DFT results

Formula & Space group & Method & Cell volume per atom [Å^3/atom] & measured \\
\hline
Cr$_{2}$Ni$_{9}$V & P4/mmm & DFT-r2SCAN & 11.0 & - \\
Ba$_{4}$Ga$_{4}$Pt & P4$_{2}$/nmc & DFT-r2SCAN & 32.5 & - \\
BaMg$_{2}$Sn$_{2}$ & P4/nmm & DFT-r2SCAN & 29.2 & - \\
Au$_{2}$Ga$_{2}$MgSc & P$\bar{3}$m1 & DFT-r2SCAN & 17.9 & - \\
Cl$_{2}$HgNa$_{2}$O & Cmcm & r2SCAN+rVV10 & 23.5 & - \\
CoIn$_{5}$Pr & P4/mmm & DFT-r2SCAN & 22.9 & - \\
GePdZr & P2$_{1}$/m & DFT-r2SCAN & 17.1 & - \\
Br$_{9}$C$_{2}$Pr$_{5}$ & P2$_{1}$/c & r2SCAN+rVV10 & 29.9 & volume 29.50 Å³/atom (diffraction) \\
Hf$_{4}$MnRu$_{5}$ & P4/mmm & DFT-r2SCAN & 16.3 & - \\
monoclinic PtY$_{4}$PSe$_{2}$ & P2/m & DFT-r2SCAN & 24.1 & - \\
perovskite KZnF3 & Pm-3m & DFT-r2SCAN & 13.2 & volume 13.29 Å³/atom (diffraction) \\
MgRu$_{5}$Si$_{2}$Y$_{2}$ & P4/mbm & DFT-r2SCAN & 16.2 & - \\
H$_{2}$S$_{4}$Te$_{2}$ & P1 & r2SCAN+rVV10 & 22.5 & - \\
Au$_{2}$NNb$_{3}$ & P4$_{1}$32 & DFT-r2SCAN & 15.0 & - \\
CoFr$_{4}$O$_{3}$ & P$\bar{1}$ & r2SCAN+U+rVV10 & 27.3 & - \\
BaSi$_{2}$SrZn$_{2}$ & P$\bar{3}$m1 & DFT-r2SCAN & 25.3 & - \\
Ag$_{9}$F$_{14}$O$_{2}$ & P1 & r2SCAN+rVV10 & 13.7 & - \\
Co$_{2}$CrSi & Fm$\bar{3}$m & DFT-r2SCAN & 10.9 & - \\
C$_{9}$H$_{12}$BrNO$_{3}$S & P$\bar{1}$ & r2SCAN+rVV10 & 9.4 & - \\
O$_{4}$PdRu & P2$_{1}$/c & DFT-r2SCAN & 10.6 & - \\
K$_{6}$NiO$_{8}$Si$_{2}$ & P$\bar{1}$ & r2SCAN+U & 16.8 & - \\
Hf3Pd4P3 & Pnma & DFT-r2SCAN & 15.5 & volume 15.40 Å³/atom (295 K, diffraction) \\
Ir$_{2}$PtZn$_{8}$ & Cmmm & DFT-r2SCAN & 14.9 & - \\
GaIn$_{2}$Ti$_{9}$ & P4/mmm & DFT-r2SCAN & 18.1 & - \\
LiAg(NO3)2 & C2/c & DFT-r2SCAN & 11.6 & - \\
Ir$_{12}$Si$_{7}$Zr$_{2}$ & P$\bar{3}$ & DFT-r2SCAN & 14.7 & - \\
GaLaMgPd$_{2}$ & I$\bar{4}$m2 & DFT-r2SCAN & 20.4 & - \\
Co$_{2}$Lu$_{2}$O$_{7}$ & I4$_{1}$/a & r2SCAN+U & 10.4 & - \\
AgCTiZr$_{2}$ & P4/mmm & DFT-r2SCAN & 17.3 & - \\
Fe$_{3}$Ga$_{2}$Mn$_{4}$ & P$\bar{1}$ & DFT-r2SCAN & 13.4 & - \\
KLi2Tl3I6 & C2/m & r2SCAN+rVV10 & 36.9 & - \\
Ca$_{2}$Pt$_{4}$Sb$_{3}$Zn & P$\bar{4}$m2 & DFT-r2SCAN & 21.5 & - \\